Task: estimate the DFT (PBEsol) result for BIr (P63/mmc).
Answer: lowest optical-branch frequency at the BZ center (negative for an imaginary mode) 163.8 cm^-1

Q: What does PET-MAD-S 1.6 (machine-learned potential) give for Mo5Sc (Cmmm)?
A: The lowest optical-branch frequency at the BZ center (negative for an imaginary mode) is 154.3 cm^-1.

Task: estimate the DFT (PBEsol) result for ClCuO2Sr2 (R-3m).
Answer: lowest optical-branch frequency at the BZ center (negative for an imaginary mode) 57.93 cm^-1, directionally averaged lattice thermal conductivity κL at 300 K 3.993 W/(m K), 300 K lattice thermal conductivity (LTC) transverse to the c axis 4.251 W/(m K), κL along the c axis at 300 K 3.476 W/(m K), isotropic average of the lattice thermal conductivity tensor at 300 K in the absence of isotopic disorder 4.029 W/(m K) and orientationally averaged electronic relative permittivity εr,∞ 3.751

Q: What does DFT (PBEsol) give for Ag3SbTe4 (I-42m)?
A: The lowest optical-branch frequency at the BZ center (negative for an imaginary mode) is 26.25 cm^-1.

As measured, S2Sn (P-3m1) has a thermal conductivity of 3.45 W/(m K) (nanostructure, 16 nm, in the basal plane, 295 K, microfabricated thermoelectric measurement platform).
Q: What does r2SCAN+D3(BJ) give for 4H-S2Sn (P63mc) (at 4 GPa)?
A: The lowest optical-branch frequency at the BZ center (negative for an imaginary mode) is 42.37 cm^-1, the directionally averaged lattice thermal conductivity κL at 300 K is 13.42 W/(m K), the 300 K lattice thermal conductivity (LTC) transverse to the c axis is 17.47 W/(m K), the κL along the c axis at 300 K is 5.328 W/(m K) and the isotropic average of the lattice thermal conductivity tensor at 300 K in the absence of isotopic disorder is 13.93 W/(m K).

Task: estimate the MACE-MPA-0 (machine-learned potential) result for TaMo8 (I4/mmm) (+1.5% shear strain between [001] and [100]).
Answer: lowest optical-branch frequency at the BZ center (negative for an imaginary mode) 125.8 cm^-1

Task: estimate the DFT (PBEsol) result for Cd2SnO4 (Pbam) (+2.4% biaxial strain in the (100) plane).
Answer: lowest optical-branch frequency at the BZ center (negative for an imaginary mode) 65.59 cm^-1

Task: estimate the PET-MAD-S 1.6 (machine-learned potential) result for HgNi (Pm-3m) (-0.75% biaxial strain in the (001) plane).
Answer: lowest optical-branch frequency at the BZ center (negative for an imaginary mode) 173.8 cm^-1

Task: estimate the PET-OMat-S (machine-learned potential) result for CInTi2 (R3m).
Answer: lowest optical-branch frequency at the BZ center (negative for an imaginary mode) 85.78 cm^-1

Task: estimate the PET-OMAD-S (machine-learned potential) result for AlGaGe2Ta8 (P422) (+2.4% biaxial strain in the (001) plane).
Answer: lowest optical-branch frequency at the BZ center (negative for an imaginary mode) 87.12 cm^-1

Task: estimate the DFT (PBEsol) result for GeNbSi3Ti (C2).
Answer: lowest optical-branch frequency at the BZ center (negative for an imaginary mode) 148.4 cm^-1, electron-phonon coupling constant λ 0.187 and electron mean free path λ (300 K) 19.05 nm

Task: estimate the DFT (PBEsol) result for AsGa2In2Sb3 (P3m1).
Answer: lowest optical-branch frequency at the BZ center (negative for an imaginary mode) 29.54 cm^-1

Experimentally, unstrained HfO2 (monoclinic, P21/c) has a thermal conductivity of 1.14 W/(m K).
Task: estimate the DFT (PBEsol) result for monoclinic HfO2 (P21/c) (-1.2% uniaxial strain along [100]).
Answer: lowest optical-branch frequency at the BZ center (negative for an imaginary mode) 124.7 cm^-1, directionally averaged lattice thermal conductivity κL at 300 K 13.33 W/(m K) and isotropic average of the lattice thermal conductivity tensor at 300 K in the absence of isotopic disorder 13.38 W/(m K)

Task: estimate the PET-MAD-S 1.6 (machine-learned potential) result for GaSb-I (+2.4% shear strain between [001] and [110]).
Answer: lowest optical-branch frequency at the BZ center (negative for an imaginary mode) 219.5 cm^-1

Q: What does DFT (PBEsol) give for AgOTeY (R-3m) (remark: doubtful: differences from other cells or methods may come from unequal k-meshes, smearings or other settings)?
A: The lowest optical-branch frequency at the BZ center (negative for an imaginary mode) is 74.06 cm^-1.

Task: estimate the EAM (force field) result for Ag2Al7 (P-31m).
Answer: lowest optical-branch frequency at the BZ center (negative for an imaginary mode) 81.54 cm^-1

Task: estimate the DFT (r2SCAN) result for AuP3Si2 (Imm2).
Answer: lowest optical-branch frequency at the BZ center (negative for an imaginary mode) 41.31 cm^-1, directionally averaged lattice thermal conductivity κL at 300 K 9.039 W/(m K) and isotropic average of the lattice thermal conductivity tensor at 300 K in the absence of isotopic disorder 9.113 W/(m K)

Task: estimate the rVV10 result for GeO2Sn (P4/nmm) (-1% uniaxial strain along [100]).
Answer: lowest optical-branch frequency at the BZ center (negative for an imaginary mode) -76.00 cm^-1

Task: estimate the DFT (PBEsol) result for As2Ga2In3P3 (Imm2) (+2% biaxial strain in the (001) plane).
Answer: lowest optical-branch frequency at the BZ center (negative for an imaginary mode) 49.70 cm^-1

Q: What does B3LYP give for Cd3HgS3Se (R3m)?
A: The lowest optical-branch frequency at the BZ center (negative for an imaginary mode) is 25.91 cm^-1.

Task: estimate the hybrid DFT (HSE06) result for Ba3Ca2Bi2O2 (P-4m2) (on the lattice of Sr3Ca2Bi2O2).
Answer: lowest optical-branch frequency at the BZ center (negative for an imaginary mode) -132.1 cm^-1

Task: estimate the DFT (r2SCAN) result for γ-CsI3Pb (Pnma) (-0.5% biaxial strain in the (001) plane).
Answer: lowest optical-branch frequency at the BZ center (negative for an imaginary mode) 16.72 cm^-1

Task: estimate the DFT (r2SCAN) result for AsHf2Nb (P4/mmm).
Answer: lowest optical-branch frequency at the BZ center (negative for an imaginary mode) 86.05 cm^-1

Q: What does DFT (PBEsol) give for BaGa3In (I-4m2) (+2% biaxial strain in the (001) plane)?
A: The lowest optical-branch frequency at the BZ center (negative for an imaginary mode) is 50.39 cm^-1.

Task: estimate the MACE-MPA-0 (machine-learned potential) result for CGaTa2 MAX phase (P63/mmc) (+2.4% uniaxial strain along [1-100]).
Answer: lowest optical-branch frequency at the BZ center (negative for an imaginary mode) 59.99 cm^-1

Q: What does DFT (r2SCAN) give for Ag2Pd3Zn (P4/mmm)?
A: The lowest optical-branch frequency at the BZ center (negative for an imaginary mode) is 76.02 cm^-1.

Q: What does MACE-MPA-0 (machine-learned potential) give for AlGaZn2 (C2/m) (at 4 GPa)?
A: The lowest optical-branch frequency at the BZ center (negative for an imaginary mode) is 51.63 cm^-1.

Task: estimate the N12 result for InIrMgTi (F-43m).
Answer: lowest optical-branch frequency at the BZ center (negative for an imaginary mode) 140.6 cm^-1 and optical birefringence (extraordinary minus ordinary) 0.000

Q: What does PET-OMat-S (machine-learned potential) give for As2NiTi6 (P-62m)?
A: The lowest optical-branch frequency at the BZ center (negative for an imaginary mode) is 138.8 cm^-1.

Task: estimate the hybrid DFT (HSE06) result for CoNiPt2Si2 (R3m).
Answer: lowest optical-branch frequency at the BZ center (negative for an imaginary mode) 110.5 cm^-1

Q: What does DFT (PBEsol) give for Ag2Al4CuIr (P3m1) (+1.6% uniaxial strain along [11-20])?
A: The lowest optical-branch frequency at the BZ center (negative for an imaginary mode) is 37.29 cm^-1.

Q: What does PET-OMat-S (machine-learned potential) give for CoFeNi4Ta2 (Cmmm)?
A: The lowest optical-branch frequency at the BZ center (negative for an imaginary mode) is 84.50 cm^-1.